We ran r²SCAN on AlBAsSb [R3m, no. 160] (remark: doubtful: the cell's symmetry or starting geometry may have kept it from a lower structure) and found that its a-axis length is 3.870 Å, its c lattice constant is 19.67 Å, its ρ_calc is 4.577 g cm⁻³, its average nearest-neighbour interatomic distance is 2.331 Å, its distance from antimony to the closest atom in its first coordination shell is 2.278 Å and its longest Sb bond length in the first coordination shell is 2.540 Å.

We ran r²SCAN on GaAl2P2As [I-4m2, no. 119] (ε_biax = +3% in the (001) plane) and found that its a-axis length is 4.029 Å, its c lattice constant is 16.13 Å, its ρ_calc is 3.304 g cm⁻³, its average nearest-neighbour interatomic distance is 2.411 Å, its distance from phosphorus to the closest atom in its first coordination shell is 2.400 Å and its longest P bond length in the first coordination shell is 2.409 Å.

Experiment gives Cd2SnO4 (Pbam) a = 5.546, b = 9.888, c = 3.193 Å (diffraction, on the paper's own axes). We ran r²SCAN on Sr2PbO4-type Cd2SnO4 and found that its a-axis length is 5.587 Å, its unit cell dimension b is 9.934 Å, its c lattice constant is 3.200 Å, its ρ_calc is 7.621 g cm⁻³, its average nearest-neighbour interatomic distance is 2.129 Å and its minimum distance from Sn to any other atom is 2.052 Å.

In experiments on Al2Si4O11 (P-1), a = 5.191 Å (powder X-ray diffraction, on the paper's own axes). When dehydroxylated pyrophyllite (Al2Si4O11) is calculated with r²SCAN+D3(BJ), the a-axis length is 5.180 Å, the unit cell dimension b is 5.186 Å, the c lattice constant is 9.389 Å, the ρ_calc is 2.614 g cm⁻³ and the average nearest-neighbour interatomic distance is 1.628 Å.

When MgCd2Se3 [Cmc2_1, no. 36] (ε_biax = -2% in the (001) plane) is calculated with HSE, the a-axis length is 12.65 Å, the unit cell dimension b is 7.303 Å, the c lattice constant is 7.128 Å, the ρ_calc is 4.902 g cm⁻³, the average nearest-neighbour interatomic distance is 2.580 Å and the distance from cadmium to the closest atom in its first coordination shell is 2.637 Å.

We ran r²SCAN on CuNb2Sb3 [P-4m2, no. 115] (uniaxial [001] strain of +1.5%) and found that its a-axis length is 3.746 Å, its c lattice constant is 8.535 Å, its ρ_calc is 8.521 g cm⁻³, its average nearest-neighbour interatomic distance is 2.787 Å, its distance from niobium to the closest atom in its first coordination shell is 2.857 Å and its longest Nb bond length in the first coordination shell is 3.049 Å.

In experiments on Sr2CuO4 (I4/mmm) at ambient pressure, a = 3.795, c = 12.507 Å (oxygen content 4-δ). We ran r²SCAN on Sr2CuO4 [I4/mmm, no. 139] (at p = 4 GPa) and found that its a-axis length is 3.810 Å, its c lattice constant is 12.13 Å, its ρ_calc is 5.709 g cm⁻³, its average nearest-neighbour interatomic distance is 2.059 Å, its distance from oxygen to the closest atom in its first coordination shell is 1.902 Å and its longest O bond length in the first coordination shell is 1.905 Å.

Measurements on V3Ge (Pm-3n) find a = 4.76 Å (beta-W type (A15)). We ran r²SCAN on A15 V3Ge [Pm-3n] and found that its a-axis length is 4.736 Å, its ρ_calc is 7.046 g cm⁻³, its average nearest-neighbour interatomic distance is 2.438 Å, its distance from vanadium to the closest atom in its first coordination shell is 2.368 Å and its longest V bond length in the first coordination shell is 2.900 Å.

In the lab, AgInS2 (I-42d) shows a = 5.828, c = 11.19 Å (chalcopyrite, 298 K, low-temperature form) and a density of 5 g/cm³ (chalcopyrite, low-temperature form). When chalcopyrite AgInS2 [I-42d] is calculated with r²SCAN, the a-axis length is 5.891 Å, the c lattice constant is 11.33 Å, the ρ_calc is 4.845 g cm⁻³ and the average nearest-neighbour interatomic distance is 2.500 Å.

When CaMgBiI [R-3m, no. 166] is calculated with HSE06+D3, the a-axis length is 4.671 Å, the c lattice constant is 44.02 Å, the ρ_calc is 4.795 g cm⁻³ and the average nearest-neighbour interatomic distance is 3.024 Å.

We ran r²SCAN on BaLaZn2Si2 [P-3m1, no. 164] (ε_biax = +2% in the (0001) plane) and found that its a-axis length is 4.357 Å, its c lattice constant is 9.228 Å, its ρ_calc is 5.070 g cm⁻³, its average nearest-neighbour interatomic distance is 2.812 Å, its distance from lanthanum to the closest atom in its first coordination shell is 3.250 Å and its longest La bond length in the first coordination shell is 3.276 Å.

When Nb4Mn [I4/m, no. 87] (ε_biax = +1% in the (001) plane) is calculated with r²SCAN, the a-axis length is 7.289 Å, the c lattice constant is 3.146 Å, the ρ_calc is 8.478 g cm⁻³, the average nearest-neighbour interatomic distance is 2.711 Å, the distance from niobium to the closest atom in its first coordination shell is 2.711 Å and the longest Nb bond length in the first coordination shell is 3.378 Å.

When PdAuZn [Cm, no. 8] is calculated with r²SCAN, the a-axis length is 8.566 Å, the unit cell dimension b is 3.950 Å, the c lattice constant is 5.578 Å, the ρ_calc is 13.35 g cm⁻³, the average nearest-neighbour interatomic distance is 2.669 Å and the interaxial angle β in the conventional cell is 103.5 deg.

When ZrGeO4 [Cmmm] (+1.5% biaxial strain in the (001) plane) is calculated with r²SCAN, the a-axis length is 6.621 Å, the unit cell dimension b is 6.778 Å, the c lattice constant is 3.033 Å, the ρ_calc is 5.559 g cm⁻³, the average nearest-neighbour interatomic distance is 1.951 Å and the distance from zirconium to the closest atom in its first coordination shell is 2.064 Å.

We ran r²SCAN on ScSbO4 [Cmmm] (-2% biaxial strain in the (010) plane) and found that its a-axis length is 6.479 Å, its unit cell dimension b is 6.940 Å, its c lattice constant is 3.075 Å, its ρ_calc is 5.541 g cm⁻³, its average nearest-neighbour interatomic distance is 1.968 Å and its distance from oxygen to the closest atom in its first coordination shell is 1.916 Å.

We ran HSE06+D3 on CH4 [C2/c, no. 15] (at p = 2 GPa) and found that its a-axis length is 6.755 Å, its unit cell dimension b is 3.598 Å, its c lattice constant is 6.792 Å, its ρ_calc is 0.749 g cm⁻³, its average nearest-neighbour interatomic distance is 1.086 Å and its distance from hydrogen to the closest atom in its first coordination shell is 1.085 Å.